First-principles data

formula	space group	case	functional	remark	average volume per atom [Å^3/atom]	observed
orthorhombic arsenic monosulfide	Cmc2_1, no. 36	under an applied pressure of 4.5 GPa	r2SCAN+D3(BJ)	-	18.7	AsS (P21/c) at ambient pressure: volume 24.92 Å³/atom (296 K, diffraction)
cubic Cu7 Zn1	Fm-3m, no. 225	-	r²SCAN	-	11.7	-
rhombohedral Br1 Cs1 F2	R-3m, no. 166	-	r²SCAN	-	31.0	-
tetragonal Cs1 Nb1 O4 Rb2	I-42m, no. 121	-	AM05	-	25.3	-
In3Na2TiO6	C2/m	-	GGA-PBEsol	-	15.2	-
monoclinic Au5 Cu1	P2/m, no. 10	-	GGA-PBEsol	-	16.4	-
tetragonal ordered Hg0.5Cd0.5Te	P-4m2, no. 115	-	GGA-PBEsol	-	34.4	-
ZnSiP2	Aem2	-	GGA-PBEsol	-	18.8	-
rhombohedral Ag3 Cu2 Ni1 Sn2	R3m, no. 160	under an applied pressure of 4 GPa	LDA	-	15.0	-
rhombohedral ordered Cd0.875Zn0.125Se0.125Te0.875	R3m, no. 160	-	SevenNet-0 (machine-learned potential)	-	34.7	-
rhombohedral F6 Ir1 Y1	R-3, no. 148	-	r²SCAN	doubtful: it relaxed to a cell whose proportions differ from the given one's by over 8%	14.7	-
tetragonal Hg1 Ir1 Li2	I4/mmm, no. 139	-	PET-OMat-S (machine-learned potential)	-	15.0	-
trigonal La1 O6 Sb1 Ti1	P312, no. 149	-	TM	-	13.6	-
triclinic C3H5N9	P-1, no. 2	under an applied pressure of 4.5 GPa	r2SCAN+D3(BJ)	-	8.1	C3H5N9 (P-1) at ambient pressure: volume 9.92 Å³/atom (150 K, diffraction)
MnFe3Co3Pt	P4mm	-	PET-OMat-S (machine-learned potential)	not the ground state	12.2	-
trigonal Hf2 Mo1 Se3 Te3	P3m1, no. 156	-	rev-vdW-DF2	-	25.6	-
rhombohedral Pb4 S3	R-3m, no. 166	-	LDA	-	25.1	-
HfTi7B4N4	Cm	-	r²SCAN	-	10.4	-
orthorhombic Ge1 Hf2 S8 Zr1	Cmmm, no. 65	-	SevenNet-l3i5 (machine-learned potential)	-	22.4	-
tetragonal Ba1 La2 O2	I4/mmm, no. 139	-	AM05	doubtful: it relaxed to a cell whose proportions differ from the given one's by over 8%	31.8	-
tetragonal Cu1 Mn1 Zn6	P4/mmm, no. 123	+2% (001) biaxial strain	GGA-PBEsol	-	13.3	-
CrRu3Al2	Cmmm	-	LDA	doubtful	12.6	-
tetragonal ordered Zr0.5Ti0.5Pd	P4/mmm, no. 123	-1.5% (001) biaxial strain	GGA-PBEsol	-	16.4	-
BaSrTi2O6	P4mm	-	GGA-PBEsol	-	12.2	-